r²SCAN+D3(BJ) predicts that a boron atom occupying a sulfur lattice site (B_S) in rhombohedral gallium sulfide GaS (space group R-3m, rhombohedral) (1 in 14) has a calculated max. energy gap near EF of 1.217 eV and a calculated E_LUMO − E_HOMO of 0.000 eV. Experiment gives GaS (3-layer polytype, R-3m) a band gap of 2.55 eV (film, room-temperature photoluminescence).
r²SCAN+rVV10 predicts that AlBiO4 (space group Cmmm) has a cell volume per atom of 11.2 Å³/atom.